- Li₁₅Pb₄ [I4̄3d]: r²SCAN B0 23 GPa
- AgCuSnTe3 [P21/m]: r2SCAN+rVV10 B0 42 GPa
- famatinite-type InGa₃P₄: r²SCAN B0 82 GPa
- Ba₅SnIr₄O₁₈ [P1]: r²SCAN B0 53 GPa
- GeAs₄Te₇ [P3̄m1]: r2SCAN+rVV10 B0 38 GPa
- Ti₃Zn₃N [Fd3̄m]: r2SCAN+rVV10 B0 156 GPa
- LaRh₄Bi₁₂ [Im3̄]: r2SCAN+rVV10 B0 81 GPa
- Ir₃Al₅ [C2/c]: r²SCAN B0 171 GPa
- Ba₃V₂O₇ [I4/mmm]: r2SCAN+rVV10 B0 137 GPa
- SrBiFeTiO6 [R3]: r²SCAN B0 120 GPa
- Nd₂Zr₂O₇ [Fd3̄m]: r2SCAN+rVV10 B0 179 GPa [expt.: bulk modulus = 140 GPa (powder, high-pressure X-ray diffraction)]
- NaAg₇Cd₄Si₄Te₈Se₈ [P1]: r2SCAN+rVV10 B0 39 GPa
- MnGaGe [P4/nmm]: r²SCAN B0 76 GPa
- In₂₆AlP₂₇ [F4̄3m]: r2SCAN+rVV10 B0 71 GPa
- V₂InC [P6₃/mmc]: r²SCAN B0 166 GPa
- half-Heusler ScPdSb: r²SCAN B0 109 GPa